DFT results

SCAN+rVV10 predicts that ZnGa2SiAs4 (I-42m) has a mean atomic volume of 21.9 A^3/atom. BEEF-vdW gives orthorhombic mercury cadmium oxide HgCd3O4 (Pmmm) (+1.5% [010] uniaxial strain) a mean atomic volume of 14.4 A^3/atom. DFT-r2SCAN gives tetragonal gallium aluminum nitride GaAlN2 (P4/nmm) a mean atomic volume of 8.8 A^3/atom. DFT-PBEsol predicts that tetragonal Ag2RbPS4 (I-42m) has a mean atomic volume of 22.4 A^3/atom. DFT-r2SCAN predicts that ScAl2B6 (P6/mmm) has a mean atomic volume of 8.9 A^3/atom. SevenNet-l3i5 (machine-learned potential) predicts that cubic Y-Ag-In compound YAg4In (F-43m) has a mean atomic volume of 20.9 A^3/atom. SG4 gives rhombohedral zinc hafnium oxide ZnHfO3 (R3c) a mean atomic volume of 11.4 A^3/atom. SCAN+rVV10 predicts that Ti6AuAs2 (P-62m) has a mean atomic volume of 16.3 A^3/atom. DFT-HSE06 gives orthorhombic lanthanum indium sulfide LaInS2 (Pmma) a mean atomic volume of 25.4 A^3/atom. r²SCAN+SOC predicts that tetragonal Mo-Zn compound MoZn3 (P4/mmm) has a mean atomic volume of 14.3 A^3/atom. DFT-PBEsol gives tetragonal LaMo2Si2C (P4/mmm) a mean atomic volume of 16.0 A^3/atom. PET-OMat-S (machine-learned potential) predicts that InGa3N4 (R3m) has a mean atomic volume of 12.8 A^3/atom. DFT-HSE06 predicts that tetragonal Ta-Mo compound Ta7Mo (P4/mmm) has a mean atomic volume of 17.7 A^3/atom. DFT-r2SCAN predicts that tetragonal LaIn2O4I (P4/mmm) has a mean atomic volume of 18.5 A^3/atom. PET-OMat-S (machine-learned potential) predicts that Ba2GaTe4 (P21/m) has a mean atomic volume of 38.1 A^3/atom. Tersoff (force field) gives monoclinic SiGe (P21) (-2% [100] uniaxial strain) a mean atomic volume of 19.7 A^3/atom. PET-OMat-S (machine-learned potential) predicts that CdCN2 (I-42d) has a mean atomic volume of 17.5 A^3/atom. When CdCN2 (R-3m) is measured, the volume is 13.10 Å³/atom (diffraction). PET-OMAD-S (machine-learned potential) predicts that Ga3BAs2Sb2 (Pmm2) has a mean atomic volume of 22.8 A^3/atom. DFT-r2SCAN predicts that RaS (Fm-3m) has a mean atomic volume of 36.3 A^3/atom. DFT-HSE06 predicts that V3GeS8 (Immm) has a mean atomic volume of 18.3 A^3/atom. MACE-MPA-0 (machine-learned potential) gives orthorhombic Zr-V-Co compound ZrV3Co2 (Fmm2) a mean atomic volume of 14.0 A^3/atom. rev-vdW-DF2 gives rhombohedral CaScTeSe (R3m) a mean atomic volume of 25.5 A^3/atom. PET-MAD-S 1.6+D3(BJ) (machine-learned potential) gives trigonal In3Ga5Se5S3 (P3m1) a mean atomic volume of 25.0 A^3/atom. MACE-MPA-0 (machine-learned potential) gives hexagonal Ta-Ag compound TaAg3 (P-6m2) a mean atomic volume of 17.9 A^3/atom.